DFT results

Task: estimate the HSE06 result for AlFeSc2C (#123) (under an applied pressure of 6 GPa).
Answer: V/N 14.2 Å³/atom

Task: estimate the PET-OMat-S (machine-learned potential) result for Cd4SSe3 (P3m1).
Answer: V/N 28.9 Å³/atom

Task: estimate the HSE06 result for semseyite (Pb9Sb8S21).
Answer: V/N 27.2 Å³/atom
Experiment gives it a volume of 25.10 Å³/atom (diffraction).

Task: estimate the SevenNet-0 (machine-learned potential) result for PtGe4 (#152).
Answer: V/N 18.6 Å³/atom

Q: What does MEAM (force field) give for Mn3CoFe2 (#10)?
A: The V/N is 11.9 Å³/atom.

Task: estimate the PBEsol result for InPtSi (#129).
Answer: V/N 18.5 Å³/atom

Q: What does PBEsol give for CrMgRbBr6 (#149)?
A: The V/N is 32.7 Å³/atom.

Q: What does r2SCAN+D3(BJ)-ATM give for V2CSb (P63/mmc) (+1.5% biaxial strain in the (0001) plane)?
A: The V/N is 13.6 Å³/atom.

Q: What does PBEsol give for SnKAs (#186) (ε_biax = -2% in the (10-10) plane)?
A: The V/N is 30.1 Å³/atom.
Experimentally, unstrained SnKAs (P63mc) has a volume of 31.13 Å³/atom (diffraction).

Task: estimate the PET-OMat-S (machine-learned potential) result for In2Ga2B4AsP7 (P1) (P1 order with 32% unlike pairs).
Answer: V/N 17.1 Å³/atom

Task: estimate the SevenNet-l3i5 (machine-learned potential) result for Ni9PtFeMn (#99) (ε_biax = -3.6% in the (001) plane).
Answer: V/N 11.0 Å³/atom

Q: What does r2SCAN+SOC give for Al2InP2Sb (#8)?
A: The V/N is 24.8 Å³/atom.

Q: What does r2SCAN+D3(BJ) give for C5H7I2N5 (Pnma)?
A: The V/N is 13.3 Å³/atom.

Q: What does r2SCAN+D3(BJ) give for Zn2Sn3CaO6 (#35)?
A: The V/N is 17.2 Å³/atom.

Q: What does r2SCAN give for antiperovskite AlTi3N (ε_biax = +3% in the (111) plane)?
A: The V/N is 14.4 Å³/atom.

Q: What does MACE-MPA-0 (machine-learned potential) give for GaIn3As3Sb (#38)?
A: The V/N is 29.7 Å³/atom.

Task: estimate the MACE-MPA-0 (machine-learned potential) result for SnZnY (#194) (ε_biax = +0.5% in the (0001) plane).
Answer: V/N 23.1 Å³/atom

Task: estimate the PET-MAD-S 1.6+D3(BJ) (machine-learned potential) result for Zn6HgCd3S10 (#6).
Answer: V/N 21.5 Å³/atom

Q: What does HSE06+D3(BJ) give for C34H24S2 (#15)?
A: The V/N is 9.8 Å³/atom.
When C34H24S2 (C2/c) is measured, the volume is 10.10 Å³/atom (93 K, diffraction).

Task: estimate the r2SCAN+D3(BJ) result for C2H6Cu (#14).
Answer: V/N 7.4 Å³/atom

Task: estimate the PBEsol result for Sn4PdNiOs2Ta4 (#82).
Answer: V/N 19.1 Å³/atom

Task: estimate the BEEF-vdW result for Sn8Si7C (#160) (under an applied pressure of 2 GPa).
Answer: V/N 25.9 Å³/atom

Task: estimate the r2SCAN+rVV10 result for SbGaS3 (#160).
Answer: V/N 21.5 Å³/atom

Task: estimate the HSE06 result for rhombohedral FeBiO3 (#161) (ε_biax = +2% in the (11-20) plane).
Answer: V/N 12.9 Å³/atom
In experiments on unstrained FeBiO3 (R3c), the volume is 12.47 Å³/atom (295 K, diffraction).